Computed values

[PET-OMAD-S (machine-learned potential)] Sn4TeS5Se2, sheet: enthalpy of mixing from the two-dimensional end members Sn2S3Se and Sn2Te3Se of the same structure type = 8.757 meV/atom
[revPBE] ordered LaIn0.5Ga0.5O3 (R-3) (remark: doubtful: the cell is unstable against strain in DFT): bulk modulus K = 122 GPa
[r2SCAN+SOC] SnAgSc (P31m), In-for-Sn substitution (next to 6 Ag and 3 Sc), substitution level 1/9 (remark: doubtful: it includes the strain energy of another functional's geometry): substitutional energy = 0.2 eV
[PBE+D3(BJ)] In2AlGaSb4 (I-42m): Voigt–Reuss–Hill shear modulus = 22.58 GPa, VRH Young's modulus = 57.50 GPa, largest normal-mode wavenumber at the simulation cell's Brillouin-zone center = 291.1 1/cm, energy of mixing ΔE_mix (reference states: InAlSb2 and InGaSb2, both in space group P-4m2) = 1.871 meV/atom, Voigt-Reuss-Hill Poisson ratio ν_VRH = 0.274, empirical-model Hv = 3.409 GPa
[r2SCAN+D4] CaAsTe3 (R-3), freestanding sheet, 2 ML: computed lowest direct band-gap energy E_dir = 1.260 eV
[HSE06 hybrid DFT] chalcopyrite CuInS2 (I-42d): computed bandgap = 1.2 eV; vs measured: band gap 1.5 eV (chalcopyrite, 298 K)
[HSE06@PBE] ZrBaS3 (P3m1), (11-20) facet, film 6.7 angstroms in thickness: computed bandgap = 2.9 eV; vs measured: bulk ZrBaS3 (distorted perovskite, Pnma): band gap 1.7 eV (powder, photoluminescence and diffuse reflectance)
[DFT-LDA] anti-NiAs-type NbN, P-for-N substitution, 25% P-doped: N(E) within ~0.4 eV of E_F = 0.396 states/eV per atom
[AM05] HfTiN (Pmn21): N(E) within ~0.2 eV of E_F = 0.469 states/eV per atom
[MACE-MPA-0 (machine-learned potential)] ordered Sn0.75Si0.25O2 (P2): E_form = -2.0 eV per atom
[PBE+D3(BJ)] PtHfS2Te2 (Pm), freestanding sheet, layer number N = 1: mean nearest-neighbour distance = 2.531 angstrom, thickness excluding van der Waals radii = 3.334 angstrom, cell parameter a = 3.750 angstrom, b-axis lattice constant = 6.152 angstrom
[PW91] PtCoSi2 (Pmn21), (100) facet, film 8.6 angstroms in thickness: WF = 4.7 eV
[DFT (PBEsol)] WSeTe, P-for-Se substitution in a sheet, substitution level 1/12: substitutional energy = 1.3 eV
[vdW-DF-cx] IrLaSi3 (I4mm): N(E) within ~0.4 eV of E_F = 0.316 states/eV per atom
[DFT (PBE)] Mg2SiGeO6 (R3), In substituting for Si, 1 in 4: net spin magnetisation per cell = 1 μ_B, maximum atom-resolved spin moment = 0.082 μ_B
[DFT (PBEsol)] FeMnKAs2 (Cmme), (110) facet, film 4.9 angstroms in thickness: WF = 3.7 eV
[DFT (PBEsol)] Ru2LaP2 (I4/mmm), Se-for-P substitution, substitution level 1/10: substitutional energy = 1.1 eV
[r2SCAN meta-GGA] Ta2ZrC3 (P-3m1), neutral vacancy on the Ta sublattice, supercell of 24 atoms: N(E) within ~0.4 eV of E_F = 0.228 states/eV per atom
[PET-OMat-S (machine-learned potential)] ordered Si1.5Ge0.5C (P3m1), neutral interstitial Si, 24-atom simulation cell, with respect to the elemental phases: ΔE_f = 2.1 eV
[PBE+D3(BJ)] Mo2ReS5Se (Cm), sheet, 2 layers: N(E) within ~0.2 eV of E_F = 0.465 states/eV per atom
[r2SCAN meta-GGA] Si2CGe (Pmn21), (100) facet, film 6.7 angstroms in thickness: computed lowest direct band-gap energy E_dir = 0.921 eV
[PET-MAD-S 1.6+D3(BJ) (machine-learned potential)] Mo2ZrO8 (P-3m1), freestanding sheet, 3 ML: energy of cleavage = 0.5 J/m²
[DFT (PBE)] Ga3Al2P2As3 (Imm2), Fe substituting for Ga (site 2 of 2), 16.7% Fe: cell parameter a = 3.951 angstrom, b-axis lattice constant = 19.93 angstrom, c-axis length = 5.656 angstrom, average distance from the dopant site to its 4 nearest neighbors = 2.360 angstrom, change in average atomic volume = -0.966 %
[DFT (PBE)] InS, freestanding sheet: cell parameter a = 3.919 angstrom, mean nearest-neighbour distance = 2.551 angstrom, thickness excluding van der Waals radii = 5.183 angstrom, mean nearest-neighbour (NN) distance of indium for a coordination number of 4 = 2.620 angstrom